DFT results

## cubic dysprosium(III) oxide (Ia-3)
HSE06 results
remark: 4f levels left out
calculated least direct gap: 5.50 eV
calculated band gap with spin-orbit coupling: 5.46 eV
measured: band gap = 5.0 eV, band gap = 4.9 eV (optical edge)

## Ti3Al7 (C2/m)
r2SCAN results
density: 3.52 g/cm³
energy above competing phases: 13 meV/atom
cohesive energy: 4.37 eV/atom
states at Fermi level: 0.47 per eV per atom

## Lu2CdO4 (Fd-3m)
r2SCAN results
volume: 14.6 Å³ per atom

## MgHg2S3 (Imm2), In on Mg's site
a hydrogen-like model (on r²SCAN+rVV10's band mass) results
remark: a hydrogen-like estimate
defect's donor level, below the conduction-band bottom: 0.01 eV
defect's deepest level, from the nearer band edge: 0.01 eV

## (114) tetragonal Ir4 Ni3 Ta1 surface (I4/mmm)
r2SCAN results
work function: 5.12 eV

## Mg3SeS2 (Cc), neutral Mg vacancy
r2SCAN results
change of the net moment by a vacancy: 0.00 μB

## triclinic Se1 Te1 (P1), O interstitial
r²SCAN+rVV10, against HSE06's band edges results
defect's acceptor level, above the valence-band top: 0.95 eV
defect's deepest level, from the nearer band edge: 0.06 eV

## trigonal Ac1 Hf2 N3 (P-3m1)
r2SCAN results
bulk modulus: 190 GPa

## (001) orthorhombic Cu1 La4 Pd3 surface (Pmm2)
LDA results
surface energy: 0.82 J/m²

## tetragonal O5 Ti4 (I4/m)
PBEsol results
bulk modulus: 220 GPa

## (201) monoclinic C1 Ta1 V2 surface (Cm)
r2SCAN results
surface energy: 2.20 J/m²

## orthorhombic Cs2 Se3 Zr1 (Cmcm)
r²SCAN+rVV10 results
net moment: 0.00 μB per atom

## rhombohedral Br1 Tc1 Th1 (R-3m)
r²SCAN+rVV10 results
exfoliation energy: 14.9 meV/Å²
exfoliation energy without the dispersion term: 1.8 meV/Å²

## AlB2-type hafnium diboride (P6/mmm)
HSE06 results
bulk modulus in HSE06: 262 GPa
shear modulus in HSE06: 263 GPa
Young's modulus in HSE06: 591 GPa
measured: bulk modulus = 282 GPa (powder, radial X-ray diffraction under pressure), shear modulus = 236 GPa (hexagonal, average shear modulus), Young's modulus = 500 GPa (298 K)

## triclinic Li5 Mn6 O12 (P1)
r2SCAN results
bulk modulus: 103 GPa

## trigonal Cd1 Mg4 Te5 (P3m1)
HSE06 results
calculated least direct gap: 2.44 eV
calculated band gap with spin-orbit coupling: 2.15 eV

## cubic Al16 Hf6 Os7 (Fm-3m)
PBEsol results
net moment: 0.00 μB per atom

## 4H-carborundum (P6<sub>3</sub>mc), B on the C site
the study of a defect (r²SCAN, against HSE06's band edges) results
defect's formation energy in mid-gap, under the growth that favours it: 1.32 eV

## zinc orthosilicate phase II, F interstitial
r²SCAN, against HSE06's band edges results
defect's acceptor level, above the valence-band top: 1.29 eV
defect's deepest level, from the nearer band edge: 1.29 eV

## orthorhombic Al2 Ni1 Sc1 (Cmcm)
r²SCAN, for its lowest face results
surface energy: 1.64 J/m²
work function: 3.20 eV

## (100) orthorhombic In5 P3 Te3 surface (Pmm2)
r²SCAN+rVV10 results
surface energy: 0.61 J/m²

## hexagonal N2 Nb1 Ti1 (P6<sub>3</sub>/mmc), neutral missing N atom
r2SCAN results
change of the net moment by a vacancy: 0.01 μB

## rhombohedral Bi16 Gd15 O48 Sc1 (R3)
HSE06 results
calculated band gap with spin-orbit coupling: 3.64 eV

## orthorhombic Ag1 Nd5 Te4 (Immm)
r²SCAN+rVV10 results
density: 7.11 g/cm³
energy above competing phases: 25 meV/atom
states at Fermi level: 0.49 per eV per atom